Simulation summary

Task: estimate the PBE result for Ge3Sn3P2N6 [P-6] (remark: doubtful: the cell and its end members may not have kept one structure).
Answer: energy of mixing from Ge3Sn3N8 and Ge3Sn3P8 in the P-6 structure 124.2 meV/atom

Task: estimate the LDA result for the (100) surface of BaNiS2 [P4/nmm] (10.8 Å film).
Answer: surface energy 0.91 J/m²

Q: What does LDA give for Sr₂Br₂ClI [P3m1]?
A: The mean electron effective mass is 0.41 electron masses.

Task: estimate the PBEsol result for Ru₃Ir (100) [Imm2] (6.7 Å slab).
Answer: mean distance to the nearest neighbour 2.572 Å, distance between the film's outermost nuclei 5.162 Å and shortest distance between two atoms 2.567 Å

Q: What does MS2 give for Bi₁₃O₂₀ [I23] (remark: doubtful: the average over energy may be far from the value at the Fermi level itself, and can even change the other way)?
A: The density of states within about 0.4 eV of the Fermi level is 0.085 states/eV per atom.

Task: estimate the PBEsol result for SnGeSSe [Pmc2₁] (remark: without LO-TO splitting).
Answer: highest zone-center phonon frequency 302 cm⁻¹

Q: What does PBE give for antifluorite Na₂Se (110) (19.3 Å slab)?
A: The electron affinity is 2.70 eV.

Q: What does PBE give for 1T-PtSe2 [P-3m1]?
A: The density of states within about 0.4 eV of the Fermi level is 0.254 states/eV per atom.

Q: What does HSE06@PBE give for a neutral vacancy on the Se sublattice (V_Se) (site 1 of 4) in Cd₅ZnSe₆ [R3] (24 atoms/cell) (remark: doubtful)?
A: The calculated widest gap near the Fermi level is 1.716 eV.

In the lab, KYS2 (R-3m) shows a band gap of 4.01 eV (doped, band edge in photoluminescence excitation).
Task: estimate the HSE06@PBE result for KYS₂ [R3̄m].
Answer: calculated band gap 3.43 eV

Task: estimate the MACE-MPA-0 (machine-learned potential) result for Pt₂SiGe [Pmc2₁].
Answer: formation energy -0.57 eV per atom

Task: estimate the PET-MAD-S 1.6 (machine-learned potential) result for WMoGeSi₃ [Amm2] (remark: without LO-TO splitting).
Answer: highest zone-center phonon frequency 401 cm⁻¹

Q: What does RPBE give for Na₃ScCl₆ (010) [P2₁/c] (7.2 Å slab)?
A: The ionization potential is 6.63 eV.

Task: estimate the SevenNet-l3i5 (machine-learned potential) result for Ni substituting for Co (Ni_Co) in C15 TiCo₂ [Fd3̄m] (site fraction 1/16).
Answer: substitution energy -0.04 eV

Task: estimate the PBE result for a sheet of Ge6As5P (remark: doubtful).
Answer: ionization potential 5.25 eV

Task: estimate the PBEsol result for Rb₂CdI₄ [I4/mmm].
Answer: hole mass (harmonic mean over directions) 1.384 m_e

Task: estimate the PBEsol result for the (110) surface of B2 CoAl [Pm-3m] (12.0 Å film).
Answer: mean distance to the nearest neighbour 2.415 Å, distance between the film's outermost nuclei 10.19 Å and shortest distance between two atoms 2.372 Å

In experiments on Al0.40Ga0.60As (alloy, F-43m), the band gap is 1.92 eV (film, 296 K, band-edge photoluminescence peak energy, composition by AES).
Task: estimate the WC result for Ga₃Al₂As₅ [Cm].
Answer: calculated widest gap near the Fermi level 0.733 eV and calculated gap between filled and empty levels 0.733 eV

Task: estimate the LDA result for CdHgSSe (112̄0) [R3m] (6.3 Å slab).
Answer: surface energy 0.41 J/m²

Q: What does PBEsol+D3(BJ) give for a neutral vacancy on the Zn sublattice (V_Zn) in gahnite (ZnAl₂O₄) (28 atoms/cell)?
A: The net spin moment of the cell is 2 μB and the largest spin moment on one atom is 0.451 μB.

Q: What does PBE give for a neutral vacancy on the Cr sublattice (V_Cr) in CrMnO₄ [Cmmm] (24 atoms/cell)?
A: The mean outward shift of the defect site's first shell of neighbours is 0.130 Å and the largest shift of a host atom is 0.192 Å.

Task: estimate the WC result for N substituting for O (N_O) (site 1 of 4) in Ca₂WMoO₈ [C2] (6.25% N doping).
Answer: net spin moment of the cell 1 μB and largest spin moment on one atom 0.629 μB

Q: What does r2SCAN give for TiTaSi₄ (110) [F222] (8.3 Å slab)?
A: The surface energy is 2.55 J/m².

When Fe3Ga (Fm-3m) is measured, the ordered moment is 2.5 μB (for Fe).
Task: estimate the AM05 result for L12 Fe₃Ga [Pm3̄m].
Answer: density of states within about 0.4 eV of the Fermi level 0.612 states/eV per atom, spin polarisation near the Fermi level -32.94 % and largest spin moment on one atom 2.348 μB